Task: estimate the MACE-MPA-0 (machine-learned potential) result for orthorhombic TiZrO₄ in Cmmm, no. 65.
Answer: volume 12.0 Å³/atom

Q: What does optB88-vdW give for trigonal W₄S₇Se in P3m1, no. 156 (-3% strain along the [112̄0] axis, no transverse cell relaxation)?
A: The theoretical smallest direct gap is 1.523 eV.

Task: estimate the PBE+D3(BJ) result for hexagonal InS in P6̄m2, no. 187.
Answer: elastic constant C33 34.25 GPa and elastic constant C44 11.10 GPa

Task: estimate the DFT (PBE) result for orthorhombic Mg₃ZnO₄ in Cmmm, no. 65 (-0.8% strain applied along the [010] axis).
Answer: electron effective mass 0.30 m_e

Task: estimate the PET-OMat-S (machine-learned potential) result for cubic perovskite SrTiO₃ (-0.5% strain applied along the [001] axis) (remark: without LO-TO splitting).
Answer: highest zone-center phonon 517 cm-1
Experimentally, unstrained SrTiO3 (cubic perovskite, Pm-3m) has a highest zone-centre phonon of 546 cm⁻¹ (earlier experimental reports).

Task: estimate the DFT-LDA result for monoclinic PtSSe in C2/m, no. 12 (-0.8% equibiaxial strain in (001)).
Answer: energy relative to the unstrained cell 1.563 meV/atom and mean in-plane stress, positive in tension -1.756 GPa

Q: What does DFT (PBEsol) give for tetragonal Ga₂S₂Te in I4₁md, no. 109 (-1.2% equibiaxial strain in (001))?
A: The lattice constant a is 6.993 Å, the lattice constant c is 10.22 Å, the density is 4.400 g/cm³, the mean distance to the nearest neighbour is 2.358 Å, the shortest distance from Ga to its first shell of neighbours is 2.309 Å and the longest distance from Ga to its first shell of neighbours is 2.555 Å.

Task: estimate the r2SCAN+D4 result for a 2D sheet of AlIn₄GaTe₆ (remark: doubtful).
Answer: ionization potential 5.58 eV

Task: estimate the PBE+U result for trigonal LiMnBiF₆ in P321, no. 150.
Answer: magnetic moment 0.56 μB/atom

Q: What does PET-OMAD-S (machine-learned potential) give for chalcopyrite ZnGeAs₂?
A: The formation energy is -0.13 eV/atom.
Experimentally, ZnGeAs2 (I-42d) has a formation enthalpy of -73.2 kJ/mol.

Q: What does revPBE+D3(BJ) give for cubic RbBi₂ in Fd3̄m, no. 227 (keeping the CsBi₂ lattice)?
A: The theoretical band gap is 0.00 eV.
In the lab, unstrained RbBi2 (Fd-3m) shows a band gap of 0 eV (a metal, no gap).

Q: What does GW (G0W0 from PBE) give for monoclinic B₂Al₂N₃P in Pm, no. 6?
A: The theoretical band gap is 2.25 eV.

Task: estimate the DFT (PBEsol) result for monoclinic Ta₄Co₇Cu in C2/m, no. 12 (-0.5% equibiaxial strain in (100)).
Answer: longest distance from Cu to its first shell of neighbours 2.367 Å and strain normal to the (100) plane 0.368 %

Q: What does DFT (PBE) give for Mg2Cd3Hg3S8 in P222?
A: The electron effective mass is 0.12 m_e.

Task: estimate the PBE0 result for orthorhombic Sn₂SeTe in Amm2, no. 38.
Answer: theoretical band gap 0.90 eV

Q: What does DFT (PBE) give for monoclinic Si₃Ge₃N₈ in Pm, no. 6 ((001) in-plane biaxial strain of +2.4%, no out-of-plane cell relaxation)?
A: The electron effective mass is 0.34 m_e.

Q: What does DFT (PBEsol) give for hexagonal IrCoGe in P6₃/mmc, no. 194 (at 3 GPa)?
A: The change in volume is -1.103 %.

Q: What does r2SCAN meta-GGA give for TaNbV2O10 in Pm?
A: The hole mass (harmonic mean over directions) is 2.392 m_e.

Task: estimate the DFT (PBE) result for tetragonal CsRb₃Cl₂Br₂ in I4/mmm, no. 139.
Answer: formation energy -1.90 eV/atom

Task: estimate the GLLB-SC result for orthorhombic CsCu₂Br₃ in Cmcm, no. 63 (keeping the CsCu₂I₃ lattice).
Answer: hole mass (harmonic mean over directions) 2.099 m_e

Q: What does PBE+D3(BJ) give for zinc-blende GaAs in F-43m (at 3 GPa)?
A: The hole mass (harmonic mean over directions) is 0.089 m_e.
Measurements on GaAs (F-43m) at ambient pressure find a hole mass of 0.51 m_e (density-of-states).

Task: estimate the PET-MAD-S 1.6 (machine-learned potential) result for Suzuki-type Li6MgCl8 in Fm-3m.
Answer: volume 18.1 Å³/atom

Task: estimate the DFT (PBE) result for cubic ZrN.
Answer: volume 12.3 Å³/atom
Experiment gives it a volume of 11.99 Å³/atom (diffraction).

Q: What does DFT (PBE) give for monoclinic HfSi₃O₈ in C2/m, no. 12 ([010], [100] shear strain component = +2.25%)?
A: The energy relative to the unstrained cell is 2.493 meV/atom and the shear stress is 3.901 GPa.